Simulation summary

At the mBJ level, HfZrO4 (Pban) shows an electron effective mass of 1.27 m_e.
At the PBE level, the As_In^0 defect (site 1 of 4) in rhombohedral ordered InP0.125As0.875 (R3) (simulation box of 32 atoms) shows an avg. 1NN radial relaxation around the defect (+ outward, − inward) of -0.095 angstrom and a maximum displacement of a host atom from its unrelaxed position of 0.352 angstrom.
According to MACE-MPA-0 (machine-learned potential), WMoSi4 (C2/m) has an average volume per atom of 13.5 Å³/atom.
According to r2SCAN, the V_S^0 defect (site 3 of 3) in monoclinic Na2Cu4S3 (C2/m) (36-atom cell, μ_i = μ_i(pure element)) has an energy of formation of 2.90 eV.
At the PBEsol level, the (110) surface plane of zinc telluride (ZnTe) (13.1 Å thick film) shows an ionization energy of 5.23 eV. In the lab, it shows an ionisation energy of 5.76 eV ((110) face).
At the PBEsol level, the (010) surface plane of monoclinic copper germanium selenide (Cu2GeSe3) (Cc) (11.8 Å thick film) shows an ionization energy of 4.93 eV.
According to PBEsol, the (001) surface of MoPt2-type VPt2 (Immm) (4.2 Å film) has a density of states within about 0.2 eV of the Fermi energy of 1.892 states/eV per atom.
According to r2SCAN, rhombohedral Al2CTe (R3m) (remark: doubtful: it includes the strain energy of another functional's geometry) has a ΔE_f of -0.06 eV atom⁻¹.
According to rev-vdW-DF2, monoclinic Co2NiCl5Br (Cm) has an average volume per atom of 20.5 Å³/atom.
According to PBE, the N_i^0 defect in triclinic Zr3CN2 (P-1) (simulation box of 24 atoms) has a density of states within about 0.4 eV of the Fermi energy of 0.271 states/eV per atom.
According to r2SCAN+rVV10, a sheet of GeIn2Te4 (R3m) (1 layer) has a mean distance to the closest neighbouring atom of 2.887 angstrom, a thickness between the outermost atoms of 10.59 angstrom and a lattice parameter a of 4.193 angstrom.
According to PBEsol, monoclinic KY2AgO4 (C2/m) has a separation of the closest pair of atoms of 2.247 angstrom.
According to PW91, the (001) surface plane of cubic tellurium (Te) (Pm-3m) (19.2 Å thick film) (remark: doubtful: it includes the strain energy of another functional's geometry) has a γ_surf of 0.14 J m⁻².
At the PET-OMat-S (machine-learned potential) level, monoclinic Ga2AlAs2Sb (Cm) shows a ΔE_f of -0.29 eV atom⁻¹.
At the PBE level, a (110) film of MnPtSb (about 11 Å thick, with Cu for the outermost Mn) shows an electron work function of 4.64 eV.
At the PBE level, the Bi_S defect in orthorhombic lithium sulphide (Li2S) (Immm) (doped at 1 in 8, biaxially strained by +3.6% in the (110) plane) shows an energy of substitution of 4.31 eV.
At the HSEsol level, a freestanding sheet of ordered As2Se1.5S1.5 shows a calculated bandgap of 2.84 eV.
According to GFN1-xTB (tight binding), triclinic HfGeSi4N8 (P1) (remark: doubtful) has an electron effective mass of 5.12 m_e.
According to optB88-vdW, a freestanding sheet of 3R-Nb2CS2 (1-layer slab) has a density of states within about 0.2 eV of the Fermi energy of 0.320 states/eV per atom.
According to PET-MAD-S 1.6+D3(BJ) (machine-learned potential), orthorhombic GaZrP2F (Amm2) has a highest zone-center phonon frequency of the computed cell of 438.3 1/cm.
According to optB88-vdW, FeSi-type RhSn(001) surface (7.6 Å thick film) has an electron work function of 4.64 eV.
At the rev-vdW-DF2 level, orthorhombic FeAlO2Cl2 (Pmm2) (remark: not the ground state) shows a ΔE_f of -1.81 eV atom⁻¹.
At the MACE-MPA-0 (machine-learned potential) level, a freestanding sheet of Cr4O4BrCl3 shows a mixing energy relative to isostructural CrOBr and CrOCl sheets of 0.393 meV/atom.
At the r2SCAN level, rhombohedral indium(III) oxide(0001) surface (7.3 Å thick film) shows a calculated bandgap of 2.12 eV. Measurements on bulk In2O3 (corundum (α), R-3c) find an optical gap of 3.7 eV.
At the PBEsol level, a neutral O vacancy in Ba2ZnWO6 (Fm-3m) (40-atom cell, from the pure elements) shows an energy of formation of 5.31 eV.
At the r2SCAN level, wurtzite-derived zinc silicon nitride(100) surface (5.2 Å thick film) shows an ionization energy of 5.61 eV.
According to PBE, the Sb_Te defect (next to 4 Cd) in trigonal MgCd2Te3 (P3m1) (1 in every 12 substituted) (remark: doubtful: the moment doesn't fit the electron count, so bands are partly filled on this k-mesh) has a total spin moment m_s of the cell of 0.555 Bohr magnetons and a largest local spin magnetic moment μ_spin of 0.108 Bohr magnetons.
According to PBE, the (11-20) surface of MgCdS2 (P3m1) (4.1 Å film) has a mean distance to the closest neighbouring atom of 2.409 angstrom, an extent of the slab's atomic coordinates along the surface normal of 2.489 angstrom and a separation of the closest pair of atoms of 2.380 angstrom.
At the PBE level, a neutral Hf-on-Si antisite (site 1 of 2) in HfZrSi2O8 (I-4) (24-atom cell, from the pure elements) shows an energy of formation of -1.20 eV.
At the r2SCAN level, rosiaite-type calcium metaantimonate shows an average volume per atom of 13.4 Å³/atom. Measurements on it find a volume of 13.27 Å³/atom (294 K, diffraction).
According to optB86b-vdW, the Bi_Te^0 defect (site 4 of 6) in monoclinic Bi3SbTe6 (Cm) (30-atom cell, μ_i = μ_i(pure element)) (remark: doubtful: it includes the strain energy of another functional's geometry) has an energy of formation of 0.74 eV.
At the optB88-vdW level, rhombohedral La2ScAlO6 (R-3) shows a ΔE_f of -3.78 eV atom⁻¹.